crystal  symmetry  experiment  method  result
Sc2CrTeO8  Cmmm, no. 65  -  DFT-HSE06  calculated direct gap E_g^dir 2.44 eV; calculated band gap with SOC 2.21 eV
Na2VOF4  C2/c, no. 15  -  DFT-HSE06  calculated direct gap E_g^dir 4.34 eV
SrBi2PtO6  R3, no. 146  -  DFT-r2SCAN  calculated direct gap E_g^dir 1.71 eV; calculated band gap with SOC 1.44 eV
CsEuHgSe3  Cmcm, no. 63  -  DFT-HSE06  calculated direct gap E_g^dir 0.64 eV
Hf(H2PO4)(PO4)·2H2O  P2_1, no. 4  -  DFT-HSE06  calculated direct gap E_g^dir 7.31 eV; calculated band gap with SOC 7.23 eV; calculated direct gap E_g,dir with spin-orbit coupling included 7.23 eV
K2PtICl3  Amm2, no. 38  -  DFT-HSE06  calculated direct gap E_g^dir 2.33 eV; calculated band gap with SOC 2.27 eV; calculated direct gap E_g,dir with spin-orbit coupling included 2.27 eV
Na2SrNp2O7  I4/mmm  -  DFT-HSE06  calculated direct gap E_g^dir 2.99 eV
antimony telluride  C2/m, no. 12  Sb2Te3 (R-3m): band gap 0.28 eV  r2SCAN+rVV10  calculated direct gap E_g^dir 0.55 eV; calculated band gap with SOC 0.24 eV